Simulation summary

Compound; Space group; Functional; K_0 [GPa]; experimental value
monoclinic La₆As₅; C2/m; r2SCAN+rVV10; 58; -
orthorhombic ScY₃Si₂; Immm; r²SCAN; 72; -
cubic Ir₂AuS₄; Fd3̄m; r²SCAN; 129; -
triclinic VOF₂; P1; r2SCAN+U; 30; -
wurtzite BeS; -; r²SCAN; 97; BeS (F-43m): bulk modulus 105 GPa
monoclinic Zn₂Ca₂As₃; C2/m; r²SCAN; 60; -
C12H10N2S2Sn; P-1; r2SCAN+rVV10; 12; -
tetragonal SnBa₄As₄; P4₂/nmc; r2SCAN+rVV10; 40; -